First-principles data

## Magnéli phase Ti$_{4}$O$_{7}$
LAK results
lattice parameter a: 5.647 Å
b-axis length: 6.981 Å
cell parameter along the c axis: 7.162 Å
interaxial angle alpha: 64.14 deg
unit-cell angle β: 71.09 deg
γ: 74.87 deg
experiment: a = 5.593 Å (X-ray diffraction, on the paper's own axes)

## Ta$_{4}$AlC$_{3}$ MAX phase
LAK results
heat of formation: -0.59 eV atom⁻¹

## LaTi$_{2}$Al$_{20}$ (space group Fd$\bar{3}$m)
r²SCAN+rVV10 results
atomisation energy per atom: 4.11 eV atom⁻¹

## rock-salt NaF (space group Fm$\bar{3}$m)
PBE+D3 results
G (polycrystalline average): 32.8 GPa
Young's modulus (isotropic average): 80.8 GPa
isotropic Poisson ratio ν: 0.232
elastic constant C$_{11}$: 109 GPa
elastic constant C$_{12}$: 20.8 GPa
elastic constant C$_{13}$: 20.8 GPa
experiment: shear modulus = 30.7 GPa, Young's modulus = 77 GPa (polycrystal, 298 K), Poisson's ratio = 0.233 (298 K, adiabatic, Hill average of single-crystal elastic constants, ultrasonic), C11 = 97 GPa (295 K), C12 = 23.8 GPa (NaCl type, single crystal, 300 K, adiabatic)